Task: estimate the r²SCAN result for B2 ruthenium monosilicide ([001], [110] shear strain component = +3.6%) (remark: without LO-TO splitting).
Answer: maximum zone-center phonon frequency (no LO-TO splitting) 281 cm⁻¹

Q: What does CHGNet 0.3.0 (machine-learned potential) give for ordered In$_{0.5}$Ga$_{0.5}$Te (space group I4/mcm, #140) (biaxial ε$_{∥}$ = +3.6%, (001) plane)?
A: The lowest optical phonon frequency at Γ (imaginary shown as negative) is -27.64 cm⁻¹.

Task: estimate the DFT-LDA result for NbSiC$_{2}$ (space group P3m1, #156) (remark: doubtful: it includes the strain energy of another functional's geometry).
Answer: E$_{form}$ -0.01 eV/atom

Task: estimate the rigid-ion Morse (force field) result for ordered Ba$_{0.5}$Ca$_{0.5}$ZrO$_{3}$ (space group P4/mmm, #123).
Answer: volume 14.4 Å³/atom

Q: What does GGA-PBE give for Sr$_{2}$HfSnO$_{6}$ (space group C2/m, #12) (pressurized to 1.5 GPa)?
A: The a-axis length is 10.00 Å, the unit-cell parameter b is 5.791 Å, the c-axis lattice parameter is 5.814 Å, the calculated density is 6.883 g/cm3 and the mean distance to the closest neighbouring atom is 2.164 Å.

Task: estimate the MACE-MPA-0 (machine-learned potential) result for In3Ga2P4As (space group R3m) (remark: without LO-TO splitting).
Answer: maximum zone-center phonon frequency (no LO-TO splitting) 339 cm⁻¹

Task: estimate the PET-OMAD-S (machine-learned potential) result for PtPbSeTe (space group P4/mmm, #123).
Answer: lowest optical phonon frequency at Γ (imaginary shown as negative) -69.11 cm⁻¹

Q: What does GGA-PBEsol give for C$_{4}$Si (space group R$\bar{3}$m, #166)?
A: The volume is 7.5 Å³/atom.

Task: estimate the PBEsol+SOC result for a sheet of SnLaSbTe$_{4}$ (remark: doubtful).
Answer: E$_{vac}$ − E$_{VBM}$ 5.96 eV

Q: What does GGA-PBE give for ordered Ba$_{0.5}$Ca$_{0.5}$TiO$_{3}$ (space group P4/mmm, #123)?
A: The CBM effective mass is 0.60 m_0.

Task: estimate the PBE+D3(BJ) result for AuGaSSe (space group Cm, #8).
Answer: calculated density 7.336 g/cm3, mean distance to the closest neighbouring atom 2.412 Å, a-axis length 10.35 Å, unit-cell parameter b 4.339 Å, c-axis lattice parameter 3.840 Å and conventional-cell β 97.45 °

Q: What does DFT-LDA give for CoCuIn (space group P3m1, #156) (biaxial ε$_{∥}$ = +1%, (0001) plane)?
A: The calculated bandgap energy is 0.00 eV.

Q: What does GGA-PBE give for ordered In$_{0.25}$Ga$_{0.25}$Al$_{0.5}$N (space group Pm, #6) (biaxial ε$_{∥}$ = -1%, (001) plane)?
A: The calculated bandgap energy is 1.60 eV.

Q: What does GLLB-SC give for ordered Ba$_{0.5}$Ca$_{0.5}$HfO$_{3}$ (space group P4/mmm, #123) (pressurized to 5 GPa) (remark: doubtful)?
A: The directionally averaged hole effective mass (harmonic mean) is 1.649 m_0.

Task: estimate the MACE-MPA-0 (machine-learned potential) result for B2 nickel monosilicide (space group Pm$\bar{3}$m, #221).
Answer: volume 11.1 Å³/atom
Experiment gives NiSi (Pnma) a volume of 12.09 Å³/atom (diffraction).

Task: estimate the rVV10 result for GeBi2Te4 (space group R-3m) (-1% biaxial strain in the (0001) plane).
Answer: a-axis length 4.391 Å, c-axis lattice parameter 42.31 Å, calculated density 7.060 g/cm3, mean distance to the closest neighbouring atom 3.081 Å, d$_{min}$(Te–first shell) 3.056 Å and maximum distance from Te to its first-shell neighbors 3.314 Å
Measurements on unstrained GeBi2Te4 (hexagonal, R-3m) find a = 4.324, c = 41.38 Å and a density of 7.54 g/cm³.

Task: estimate the MACE-MPA-0 (machine-learned potential) result for NbTi$_{2}$Si$_{6}$ (space group C222, #21).
Answer: volume 14.3 Å³/atom

Task: estimate the EAM (force field) result for TaW (space group Cmme, #67) (biaxial ε$_{∥}$ = +0.5%, (100) plane).
Answer: E$_{strain}$ 0.956 meV/atom and average in-plane stress (σ$_{xx}$ + σ$_{yy}$)/2 (tensile > 0) 1.823 GPa

Q: What does GGA-PBEsol give for ordered In$_{0.5}$Al$_{0.5}$N (space group Cm, #8)?
A: The d$_{min}$(Al–first shell) is 1.869 Å and the maximum distance from Al to its first-shell neighbors is 1.965 Å.

Q: What does GGA-PBE give for Sc5Al2N7 (space group R-3m) (-1% uniaxial strain along [0001])?
A: The average lateral strain is 0.170 %.

Task: estimate the GGA-PBE result for HfTiGe2 (space group Amm2).
Answer: DOS near E$_{F}$ (about ±0.2 eV) 0.476 states/eV per atom and mean carrier speed at the Fermi energy 4.106 10⁵ m/s

Task: estimate the PBE+D3(BJ) result for rhombohedral diantimony triselenide.
Answer: volume 26.3 Å³/atom
In experiments on Sb2Se3 (Pnma), the volume is 26.92 Å³/atom (diffraction).

Task: estimate the PET-OMat-S (machine-learned potential) result for ordered Mg$_{0.5}$Zn$_{0.5}$O (space group P3m1, #156) (-3% uniaxial strain parallel to [0001]).
Answer: volume 12.2 Å³/atom

Q: What does vdW-DF-cx give for HfWSi$_{4}$ (space group Amm2, #38)?
A: The DOS near E$_{F}$ (about ±0.2 eV) is 0.453 states/eV per atom.